First-principles data

marcasite-type OsAs2, +1% biaxial strain in the (010) plane; MACE-MPA-0 (machine-learned potential); frequency of the lowest Γ-point optical mode (negative values denote imaginary frequencies): 114.6 cm⁻¹
NaAu2 (space group Fd-3m), at 2.5 GPa; PW91; V/N: 20.4 A^3/atom; vs expt.: NaAu2 (Fd-3m) at ambient pressure: volume 20.16 Å³/atom (diffraction)
ScGa2Al3N6 (space group Cm, No. 8); PET-MAD-S 1.6 (machine-learned potential); isotropic shear modulus μ (Hill approximation): 94.33 GPa; VRH Young's modulus: 242.0 GPa; Poisson's ratio (Voigt–Reuss–Hill average): 0.283; vL (polycrystal): 8.559 km/s; transverse sound velocity vt of the polycrystalline aggregate: 4.710 km/s; θD from the mean sound velocity: 695.1 K
Ba2Zr2Se3Te3 (space group P-6m2, No. 187); BLYP; V/N: 35.4 A^3/atom
Ba3Al2In2 (space group Immm, No. 71); vdW-DF-C09 (remark: without LO-TO splitting); highest Γ-point phonon frequency: 295 cm⁻¹
Mn2PtNi (space group Cmmm, No. 65); DFT-PBEsol; magnetic moment: 2.12 μB per atom
PbZnSeTe (space group P3m1, No. 156); PET-MAD-S 1.6 (machine-learned potential) (remark: without LO-TO splitting); highest Γ-point phonon frequency: 184 cm⁻¹
HfWN (space group Cmmm, No. 65); PW91; computed VBM–CBM gap: 0.00 eV